Calculated properties

At the DFT-PBE level, Pb2ScTaS6 (Pmna) shows a formation energy from the elements of -0.9 eV/atom.

At the PBE+D3(BJ) level, HfZrNb2O8 (Pmm2) shows a formation energy from the elements of -2.9 eV/atom.

According to PET-OMat-S (machine-learned potential), Al4PAs2Sb (Amm2) has a formation energy from the elements of -0.4 eV/atom.

According to DFT-PBE, In5P3Bi2 (I-4m2) has a formation energy from the elements of -0.1 eV/atom.

According to DFT-PBE, NaLiC2 (C2) has a formation energy from the elements of 0.1 eV/atom.

At the revPBE+D3(BJ) level, Rb2AuAlF6 (Fm-3m) shows a formation energy from the elements of -2.5 eV/atom.

According to PET-OMat-S (machine-learned potential), TaNbCN (P-6) has a formation energy from the elements of -0.7 eV/atom.

At the RPBE level, ZrTa3Si4 (Pmm2) (remark: doubtful: it includes the strain energy of another functional's geometry) shows a formation energy from the elements of -0.3 eV/atom.

At the DFT-PBEsol level, ZrRuGe2Si2 (C2) shows a formation energy from the elements of -0.4 eV/atom.

According to DFT-PBE, HfS2 (Fm-3m) has a formation energy from the elements of -1.3 eV/atom.

At the WC level, Ba2ZrNbO6 (P4/mmm) (remark: doubtful: it includes the strain energy of another functional's geometry) shows a formation energy from the elements of -3.3 eV/atom.

According to DFT-PBEsol, CeMg2 Laves phase has a formation energy from the elements of 0.1 eV/atom.

According to PET-OMat-S (machine-learned potential), Pd2In7Sn3 (P3m1) has a formation energy from the elements of -0.1 eV/atom.

According to DFT-PBEsol, AlBNAs (Pmm2) has a formation energy from the elements of -0.3 eV/atom.

According to revPBE, BiSbSeTe2 (C2/m) (C2/m order with 56% unlike pairs) (remark: doubtful: it includes the strain energy of another functional's geometry) has a formation energy from the elements of -0.2 eV/atom.

At the r2SCAN+rVV10 level, HfPtS2Se2 (P3m1) shows a formation energy from the elements of -1.1 eV/atom.

As measured, SrZrO3 (orthorhombic perovskite, Pnma) has a formation enthalpy of -1768 kJ/mol, or -3.664 eV/atom (powder, 298.15 K, emf third-law analysis combined with binary oxide data). According to PW91, cubic SZO (Pm-3m) (remark: doubtful: it includes the strain energy of another functional's geometry) has a formation energy from the elements of -3.4 eV/atom.

According to DFT-PBEsol, Na2O6BrCl (Cm) has a formation energy from the elements of -0.7 eV/atom.

According to MACE-MPA-0 (machine-learned potential), Co2IrPd2Si5 (P4mm) (remark: doubtful: it relaxed to a cell whose proportions differ from the given one's by over 8%) has a formation energy from the elements of -0.3 eV/atom.

At the DFT-PBEsol level, BaPbTi2O6 (P4/mmm) shows a formation energy from the elements of -2.8 eV/atom.

At the LAK level, Sn3SiO8 (R-3) (remark: doubtful: it includes the strain energy of another functional's geometry) shows a formation energy from the elements of -2.0 eV/atom.

As measured, K2PdCl4 (P4/mmm) has a formation enthalpy of -259 kcal/mol. According to r2SCAN+rVV10, K2PdCl4 (potassium tetrachloropalladate) (P4/mmm) has a formation energy from the elements of -1.7 eV/atom.

At the DFT-PBEsol level, InGaAl2Sb4 (Cm) (remark: doubtful: it includes the strain energy of another functional's geometry) shows a formation energy from the elements of -0.1 eV/atom.

According to DFT-PBEsol, Cu3ZnO4 (Pmm2) has a formation energy from the elements of -0.7 eV/atom.

At the r2SCAN+rVV10 level, WMo3S2Te6 (P-6m2) (remark: doubtful: it includes the strain energy of another functional's geometry) shows a formation energy from the elements of -0.4 eV/atom.

At the SevenNet-l3i5 (machine-learned potential) level, Cu2CdZnO4 (Pm) shows a formation energy from the elements of -0.8 eV/atom.

At the DFT-r2SCAN level, Sr2RuO2S2 (Imm2) shows a formation energy from the elements of -1.8 eV/atom.

At the rev-vdW-DF2 level, MoWSe4 (P-6m2) shows a formation energy from the elements of -0.6 eV/atom.

According to SevenNet-0 (machine-learned potential), PbC2SiO8 (P3m1) has a formation energy from the elements of -0.9 eV/atom.

According to r2SCAN+rVV10, La4S3Te3 (R3m) has a formation energy from the elements of -2.0 eV/atom.

According to MACE-MPA-0 (machine-learned potential), MnCrGe2 (Fm-3m) has a formation energy from the elements of 0.1 eV/atom.

According to DFT-PBEsol, Rb2PbSnIBr5 (Pmmm) has a formation energy from the elements of -1.3 eV/atom.